{"formula": "NbPd6Ag", "sg": "Cmmm, no. 65", "xc": "r²SCAN", "energy of formation [eV/atom]": -0.23}
{"formula": "SrAuSn3", "sg": "I4mm", "xc": "r²SCAN", "bulk modulus [GPa]": 57}
{"formula": "NbTe5", "sg": "P21/m, no. 11", "xc": "r2SCAN+D4", "energy of formation [eV/atom]": -0.26}
{"formula": "FeBe16Sn7Ge8As32", "sg": "P-4, no. 81", "xc": "r²SCAN", "energy of formation [eV/atom]": -0.21}
{"formula": "OsVTe3", "sg": "P21/m, no. 11", "xc": "r2SCAN+rVV10", "shear modulus [GPa]": 22, "Young's modulus [GPa]": 54}
{"formula": "Mn3Fe9Co (03-4)", "sg": "P1, no. 1", "xc": "r²SCAN", "surface energy [J/m2]": 2.35}
{"formula": "Bi24PdTe23Se24 (001)", "sg": "P1, no. 1", "xc": "r2SCAN+rVV10", "surface energy [J/m2]": 0.35}
{"formula": "Ta3S2", "sg": "I4/mmm, no. 139", "xc": "r2SCAN+rVV10", "elongation of the equilibrium shape": 1, "flatness of the equilibrium shape": 5.14, "share of the equilibrium shape on its main form of face [%]": 72, "mean surface energy of the equilibrium shape [J/m²]": 0.65, "formation energy of a 5 nm particle [eV per atom]": -0.610, "sphericity of the equilibrium shape": 0.60}
{"formula": "MnIr5", "sg": "Cmmm, no. 65", "xc": "r²SCAN", "density [g/cm³]": 20.05, "energy above competing phases [meV/atom]": 22, "cohesive energy [eV/atom]": 6.63, "states at Fermi level [per eV per atom]": 0.74}
{"formula": "ZrFeP", "sg": "Pnma, no. 62", "xc": "r²SCAN", "density [g/cm³]": 6.77, "energy above competing phases [meV/atom]": 22, "cohesive energy [eV/atom]": 5.60, "states at Fermi level [per eV per atom]": 0.41}
{"formula": "Sc6Sb5Se", "sg": "C2/m, no. 12", "xc": "r²SCAN", "volume [Å³/atom]": 24.6}
{"formula": "V2MoOs", "sg": "Fm-3m, no. 225", "xc": "r²SCAN", "density [g/cm³]": 11.63, "energy above competing phases [meV/atom]": -44, "cohesive energy [eV/atom]": 6.14, "states at Fermi level [per eV per atom]": 0.33}
{"formula": "Bi8CuAl7(BO3)16", "sg": "P1, no. 1", "xc": "HSE", "theoretical band gap [eV]": 2.17}
{"formula": "Bi31FeO32Se16", "sg": "P4mm, no. 99", "xc": "r²SCAN", "volume [Å³/atom]": 18.5}
{"formula": "CaBe2Ge2-type SrPd2Sb2", "xc": "r2SCAN+rVV10", "energy of formation [eV/atom]": -0.83}
{"formula": "spinel ZnSc2Se4", "xc": "HSE", "theoretical least direct gap [eV]": 1.01, "theoretical band gap with spin-orbit coupling [eV]": 0.85, "observed": "band gap = 1.35 eV (powder, diffuse reflectance)"}
{"formula": "Ta2Nb2Ru", "sg": "R-3m, no. 166", "case": "non-spin-polarized", "xc": "r²SCAN", "volume [Å³/atom]": 17.0}
{"formula": "CaGe4O9", "sg": "P321, no. 150", "xc": "a fit to the RPA's screening (on r2SCAN's bands)", "inverse range of the screening [Å⁻¹]": 1.38}
{"formula": "PrYO3", "sg": "Pnma, no. 62", "xc": "HSE", "remark": "4f levels left out", "theoretical least direct gap [eV]": 6.27}
{"formula": "Pt3SnBi5", "sg": "P31m, no. 157", "xc": "r²SCAN", "bulk modulus [GPa]": 50}
{"formula": "Cu2MgGeTe4", "sg": "I-42m", "xc": "r2SCAN+rVV10", "theoretical band gap [eV]": 0.35}
{"formula": "Ag2Ga2Se3S", "sg": "C2", "case": "N on Se's site", "xc": "the study of a defect (r2SCAN, against HSE06's band edges)", "defect's formation energy in mid-gap, under the growth that favours it [eV]": 2.54}
{"formula": "Sc2MgRh4Ge3", "sg": "P-4m2, no. 115", "xc": "r²SCAN", "density [g/cm³]": 7.31, "energy above competing phases [meV/atom]": 167, "cohesive energy [eV/atom]": 5.06, "states at Fermi level [per eV per atom]": 0.57}
{"formula": "Cd2Ge2AsP3", "sg": "C2, no. 5", "case": "iron in an interstitial position (Fe(i))", "xc": "the study of a defect (r2SCAN, against HSE06's band edges)", "defect's formation energy in mid-gap, under the growth that favours it [eV]": 2.56, "interstitial's formation energy in mid-gap, from its element [eV]": 1.79}
{"formula": "Be35RhO36", "sg": "P3m1, no. 156", "xc": "r²SCAN", "energy of formation [eV/atom]": -2.85}
{"formula": "Hf3Zr2Si4 (112)", "sg": "P41212, no. 92", "xc": "r²SCAN", "surface energy [J/m2]": 2.22}
{"formula": "Ca7Ti8SnO24", "sg": "I-4m2, no. 119", "xc": "r²SCAN", "electronic permittivity by r2SCAN": 5.95}
{"formula": "CaRu2As2", "sg": "I4/mmm", "case": "(001) surface", "xc": "r²SCAN", "adsorption energy of whole CO2 in r2SCAN [eV]": -1.46}
{"formula": "SrGa2As2", "sg": "P63/mmc, no. 194", "case": "elements: Ga and Sr", "xc": "r²SCAN", "energy of the cheapest swap of Ga and Sr [eV]": 2.62}
{"formula": "Y12Ni6Tl", "sg": "Im-3", "case": "(411) surface", "xc": "r²SCAN", "surface energy [J/m2]": 1.26}
{"formula": "Sc6FeAs2", "sg": "P-62m", "xc": "r²SCAN", "elongation of the equilibrium shape": 1.36, "flatness of the equilibrium shape": 1, "share of the equilibrium shape on its main form of face [%]": 50, "mean surface energy of the equilibrium shape [J/m²]": 1.13, "formation energy of a 5 nm particle [eV per atom]": -0.560, "sphericity of the equilibrium shape": 0.93}
{"formula": "La17TmSc6O36", "sg": "P1, no. 1", "xc": "HSE", "density [g/cm³]": 5.76, "energy above competing phases [meV/atom]": 37}